Computed values

orthorhombic Rb2SiAs2 (Ibam, No. 72); r2SCAN; volume 32.5 Å³ per atom
monoclinic Li2ZnTiO4 (P2_1, No. 4); r2SCAN; volume 11.2 Å³ per atom
monoclinic Zn2Sc2(CN2)5 (C2/m, No. 12); r2SCAN+D4; volume 12.0 Å³ per atom
tetragonal Sr3CrRh2O9 (P4/mmm, No. 123); r2SCAN; volume 11.8 Å³ per atom
triclinic ordered In0.75Ga0.25S (P1, No. 1); PBE; volume 26.8 Å³ per atom
tetragonal LaAgOSe (P4/nmm, No. 129); r2SCAN+D4; volume 19.8 Å³ per atom
B2 MgTl; r2SCAN; volume 23.9 Å³ per atom; vs experiment: volume 23.88 Å³/atom (diffraction)
orthorhombic Rb2MgSiS4 (Fddd, No. 70); r2SCAN+rVV10; volume 28.3 Å³ per atom
PbTiO3 (P4122); PBE; volume 12.9 Å³ per atom; vs experiment: PbTiO3 (P4mm): volume 12.66 Å³/atom (90 K, diffraction)
Ru2P (Pnma); r2SCAN; volume 13.1 Å³ per atom; vs experiment: volume 13.09 Å³/atom (diffraction)
orthorhombic MgBeH4 (Cmcm, No. 63); HSE06; volume 8.9 Å³ per atom
tetragonal Ba2FeSnO6 (I4/mmm, No. 139); r2SCAN; volume 13.4 Å³ per atom
tetragonal NiZnGe (I4/mmm, No. 139); r2SCAN; volume 14.7 Å³ per atom
hexagonal UTa3C2N2 (P-6m2, No. 187); r2SCAN; volume 11.7 Å³ per atom
monoclinic BiCdO2Br (C2/m, No. 12); r2SCAN; volume 20.2 Å³ per atom
orthorhombic K9V2P4F5 (Fmm2, No. 42); r2SCAN; volume 25.5 Å³ per atom
K2TaO3(OH) (Cm); r2SCAN; volume 13.7 Å³ per atom
hexagonal LiLuIn (P-62m, No. 189); r2SCAN; volume 22.5 Å³ per atom
hexagonal PdHg (P6/mmm, No. 191), spin polarisation off; r2SCAN; volume 20.7 Å³ per atom; vs experiment: PdHg (P4/mmm): volume 16.95 Å³/atom (diffraction)
tetragonal ScBeP (P4/nmm, No. 129); r2SCAN; volume 13.6 Å³ per atom
tetragonal Cs2PdH4 (P4_2/mnm, No. 136); r2SCAN; volume 24.5 Å³ per atom
Cs3AgC4 (I-4m2); PBEsol; volume 30.3 Å³ per atom
SbSBr (Pmc21); r2SCAN+D4; volume 27.7 Å³ per atom; vs experiment: SbSBr (Pnma): volume 26.01 Å³/atom (diffraction)
Tl2PdSnSe4 (I4/mcm); r2SCAN; volume 28.0 Å³ per atom
orthorhombic MnCrO3 (Pbcn, No. 60); r2SCAN; volume 9.9 Å³ per atom
Li4ZnIrO6 (C2/m); r2SCAN; volume 8.9 Å³ per atom
tetragonal Ti2MoCu2 (I4/mmm, No. 139); r2SCAN; volume 14.3 Å³ per atom
LaLuSe3 (Cmcm); HSE06; volume 26.8 Å³ per atom
In2AlAs3 (I-4m2); r2SCAN+rVV10; volume 26.2 Å³ per atom
LiBO2 (R3); r2SCAN; volume 11.1 Å³ per atom; vs experiment: LiBO2 (P21/c): volume 9.26 Å³/atom (diffraction)
tetragonal Sc3ZrAs3S (P4/mmm, No. 123); r2SCAN; volume 19.8 Å³ per atom
rhombohedral NiMnRh2O6 (R3, No. 146); r2SCAN+U; volume 10.1 Å³ per atom